Computed values

[r2SCAN] tetragonal PdSeBr (P42/mmc): average volume per atom = 24 Å³/atom
[r²SCAN+rVV10] Li16V3S11 (R-3m): average volume per atom = 15 Å³/atom
[r2SCAN] tetragonal Rh2NbGa intermetallic (I4/mmm): average volume per atom = 15 Å³/atom
[r2SCAN] triclinic TlCrGeSeS3 (P-1): average volume per atom = 26 Å³/atom
[r2SCAN] rhombohedral ZnAl intermetallic (R-3m): average volume per atom = 15 Å³/atom
[r2SCAN] tetragonal W2Re intermetallic (I4/mmm): average volume per atom = 16 Å³/atom
[r2SCAN] orthorhombic HfZr2CTe (Pnma): average volume per atom = 19 Å³/atom
[BEEF-vdW] CaEu2Ag2 (R-3): average volume per atom = 32 Å³/atom
[r2SCAN] triclinic Na2Mo3Se4 (sodium molybdenum selenide) (P-1): average volume per atom = 21 Å³/atom
[r²SCAN+rVV10] tetragonal CuAlSiSe4 (I-4): average volume per atom = 23 Å³/atom
[r2SCAN] hexagonal W2Ir2C (tungsten iridium carbide) (P63/mmc): average volume per atom = 13 Å³/atom
[HSE06] tetragonal Cu4Ga4Si7P12S4 (P-4): average volume per atom = 19 Å³/atom
[r2SCAN] monoclinic Ni25RhPt5AuGe30BAs (Pm): average volume per atom = 14 Å³/atom
[r2SCAN] cubic Cu2O (copper oxide) (Fd-3m): average volume per atom = 24 Å³/atom [measured: Cu2O (Pn-3m): volume 12.97 Å³/atom (diffraction)]
[r²SCAN+rVV10] Ag3TaTe4 (P-43m): average volume per atom = 32 Å³/atom
[r2SCAN] hexagonal Zr4Mn3Fe3Co2 intermetallic (P-6m2): average volume per atom = 15 Å³/atom